Computed values

Q: What does r2SCAN give for Ga₇P₂As₄Sb in R3m?
A: The calculated electronic band gap is 0.20 eV.

Q: What does TASK give for Sc₈ZrN₆ (scandium zirconium nitride) in R-3 (at a pressure of 1.5 GPa)?
A: The calculated electronic band gap is 0.00 eV.

Task: estimate the r2SCAN result for Mo₄AlRuN₂ (molybdenum aluminum ruthenium nitride) in P-6m2 (uniaxially strained by -1.5% along [11-20], zero transverse strain).
Answer: calculated electronic band gap 0.00 eV

In experiments on CoPt (phase not stated), the band gap is 0 eV (metallic, no gap).
Task: estimate the LDA result for L10 CoPt in P4/mmm (spins parallel).
Answer: calculated electronic band gap 0.00 eV

Q: What does PBEsol+DMFT give for TaMn₄PtC₂ (tantalum manganese platinum carbide) in Immm?
A: The calculated electronic band gap is 0.00 eV.

Task: estimate the HSE06 result for CsAu2PO4 in I-42m.
Answer: calculated electronic band gap 1.20 eV

Task: estimate the rev-vdW-DF2 result for C₂H₆Hg in P2₁/c.
Answer: calculated electronic band gap 3.98 eV

Task: estimate the optB86b-vdW result for Cu₃Se₂ (copper selenide) in R32 (constrained to the Pd₃Se₂ lattice).
Answer: calculated electronic band gap 0.00 eV

Task: estimate the PBEsol+D3(BJ) result for a 2D sheet of Au₃Ga₃Se₄Te₂ (constrained to the In₃Ga₃Se₄Te₂ lattice).
Answer: calculated electronic band gap 0.00 eV

When unstrained Y2BiO2 (I4/mmm) is measured, the band gap is 0 eV (a metal, no gap).
Q: What does HSE06 give for Y₂BiO₂ (yttrium bismuth oxide) in I4/mmm (uniaxial strain ∥ [100]: +1.2%)?
A: The calculated electronic band gap is 0.00 eV.

Q: What does r²SCAN0+SOC give for AuTaF₆ (gold tantalum fluoride) in P4₂/mcm (constrained to the AgTaF₆ lattice)?
A: The calculated electronic band gap is 4.20 eV.

Task: estimate the vdW-DF2 result for ordered Mg₀.₈Zn₀.₂S in R3m (constrained to the Mg₄ZnSe₅ lattice).
Answer: calculated electronic band gap 1.76 eV

In the lab, Xe (solid) shows a band gap of 9.3 eV (at normal density).
Task: estimate the rSCAN result for Xe in Fm-3m.
Answer: calculated electronic band gap 6.86 eV

Q: What does PBE0 give for CI₃F in Pnma (at a pressure of 4.5 GPa)?
A: The calculated electronic band gap is 3.33 eV.

Q: What does HSE06 give for Ti3Mo5 in P4/mmm (-2.4% biaxial strain in the (110) plane)?
A: The calculated electronic band gap is 0.00 eV.

Q: What does HSE06 give for Sn₄Zr₄CN in C2/m?
A: The calculated electronic band gap is 0.00 eV.

Q: What does PBEsol give for intermetallic Ti₂WAl₂ in C2/m (-1.2% (001) biaxial strain)?
A: The calculated electronic band gap is 0.00 eV.

Task: estimate the HSE06+D3(BJ) result for HfZr2STe5 in Cm (+1% biaxial strain in the (001) plane).
Answer: calculated electronic band gap 0.00 eV

Task: estimate the HSE06 result for Y₆IrO₁₂ (yttrium iridium oxide) in R-3 (uniaxial strain ∥ [0001]: +3%).
Answer: calculated electronic band gap 2.06 eV

Task: estimate the mBEEF result for MgY2 in I4/mmm.
Answer: calculated electronic band gap 0.00 eV

Q: What does r²SCAN+D3(BJ) give for C₁₀H₈Cl₂AuI₂N₂ in P-1 (remark: doubtful: a missing or small moment may come from starting with too little spin, or none)?
A: The calculated electronic band gap is 0.00 eV.

In the lab, Li3TaO4 (alloy, Fm-3m) shows a band gap of 4.65 eV.
Task: estimate the DD-r²SCANH result for Li₃TaO₄ (lithium tantalum oxide) in Pmma.
Answer: calculated electronic band gap 3.51 eV

Experimentally, Au0.5Pt0.5 (alloy) has a band gap of 0 eV (metallic, no gap).
Q: What does HSE06 give for intermetallic PtAu in R-3m?
A: The calculated electronic band gap is 0.00 eV.

Measurements on unstrained Ga0.2In0.8Sb (alloy, F-43m) find a band gap of 0.23 eV (polycrystal, 300 K, electrical and optical).
Q: What does PBEsol give for In4GaSb5 in I-4 (+2.25% shear strain between [001] and [100])?
A: The calculated electronic band gap is 0.00 eV.